First-principles data

Calculations on YNi5Ga7 intermetallic (space group Imm2, no. 44) with r²SCAN yield an atomic volume of 13.8 Å³ per atom.

With r²SCAN+rVV10, we obtain for Pb(PF6)F (space group P-1, no. 2) an atomic volume of 12.1 Å³ per atom.

Calculations on Sc5Ti5Sn6 intermetallic (space group Amm2, no. 38) with r²SCAN yield an atomic volume of 21.1 Å³ per atom.

Experiment gives Ag2Te (P21/c) a volume of 22.61 Å³/atom (diffraction). Calculations on Ag2Te (space group P-3m1) with r²SCAN+rVV10 yield an atomic volume of 23.5 Å³ per atom.

In experiments on Lu2FeB6 (Pbam), the volume is 9.86 Å³/atom (diffraction). Calculations on the lutetium iron boride Lu2FeB6 (space group Pbam, no. 55) with r²SCAN yield an atomic volume of 9.7 Å³ per atom.

Calculations on C15H18N2O2 (space group P-1, no. 2) with r²SCAN+rVV10 yield an atomic volume of 8.8 Å³ per atom.

Calculations on the niobium carbide Nb5C2 (space group C2/c, no. 15) with r²SCAN yield an atomic volume of 14.8 Å³ per atom.

Calculations on the cesium silver oxide CsAgO2 (space group Cmcm, no. 63) with r²SCAN yield an atomic volume of 24.2 Å³ per atom.

With r²SCAN+rVV10, we obtain for the gold bismuth arsenide AuBi2As (space group R-3m, no. 166) an atomic volume of 25.6 Å³ per atom.

Calculations on the actinium aluminum plutonium oxide AcAlPuO6 (space group P312, no. 149) with r²SCAN yield an atomic volume of 14.5 Å³ per atom.

With r²SCAN, we obtain for the scandium hafnium titanium nitride ScHfTi2N4 (space group P2/m, no. 10) an atomic volume of 10.4 Å³ per atom.

With r²SCAN, we obtain for LaMgIr4 intermetallic (space group F-43m, no. 216) an atomic volume of 17.9 Å³ per atom.

With r²SCAN, we obtain for V3Ir2Pt intermetallic (space group Imma, no. 74) an atomic volume of 13.8 Å³ per atom.

With r²SCAN, we obtain for La12GeSi5 (space group Immm, no. 71) an atomic volume of 29.8 Å³ per atom.

Calculations on the yttrium scandium selenide YScSe2 (space group R-3m, no. 166) with r²SCAN yield an atomic volume of 22.1 Å³ per atom.

Calculations on MgFeAl4 intermetallic (space group Pmma, no. 51) with r²SCAN yield an atomic volume of 16.0 Å³ per atom.

Calculations on Ag2ZnGa intermetallic (space group P4/mmm, no. 123) with r²SCAN yield an atomic volume of 16.2 Å³ per atom.

Calculations on TlMgUBr6 (space group P-31c) with r²SCAN+U yield an atomic volume of 36.5 Å³ per atom.

Calculations on the rubidium copper platinum chloride RbCuPtCl6 (space group P312, no. 149) with r²SCAN+rVV10 yield an atomic volume of 27.7 Å³ per atom.

In the lab, Li2Ba6Pb3(P4O13)2(P2O7)2 (P-1) shows a volume of 14.18 Å³/atom (293 K, diffraction). With r²SCAN, we obtain for Li2Ba6Pb3(P4O13)2(P2O7)2 (space group P-1, no. 2) an atomic volume of 14.4 Å³ per atom.

Calculations on the lanthanum yttrium sulfide LaYS2 (space group P4/mmm, no. 123) with r²SCAN yield an atomic volume of 23.4 Å³ per atom.

With r²SCAN, we obtain for LaY2Ni4Al2 (space group C2/m) an atomic volume of 18.6 Å³ per atom.

With r²SCAN, we obtain for the zirconium copper germanide Zr3Cu4Ge4 (space group Immm, no. 71) an atomic volume of 15.7 Å³ per atom.

Calculations on ZrPt6Zn intermetallic (space group P4/mmm, no. 123) with r²SCAN yield an atomic volume of 15.5 Å³ per atom.

With r²SCAN+rVV10, we obtain for C13H17NO3 (space group P-1, no. 2) an atomic volume of 8.5 Å³ per atom.

With r²SCAN+rVV10, we obtain for Ba3CmSe7 (space group Imm2) an atomic volume of 31.2 Å³ per atom.

With r²SCAN+U+rVV10, we obtain for CsTl2TiBr6 (space group C2/m) an atomic volume of 36.1 Å³ per atom.

With r²SCAN, we obtain for FrGa3 (space group I-4m2) an atomic volume of 27.0 Å³ per atom.

Calculations on the barium copper antimonide BaCu2Sb4 (space group Fddd, no. 70) with r²SCAN+rVV10 yield an atomic volume of 28.5 Å³ per atom.

Calculations on the cesium lithium chromium bromide Cs3LiCr2Br9 (space group P-3m1, no. 164) with r²SCAN+U+rVV10 yield an atomic volume of 29.6 Å³ per atom.

With r²SCAN, we obtain for SrMg4Zn intermetallic (space group Pmma, no. 51) an atomic volume of 25.5 Å³ per atom.

With r²SCAN, we obtain for the potassium iridium platinum germanide KIrPtGe2 (space group I-4m2, no. 119) an atomic volume of 22.3 Å³ per atom.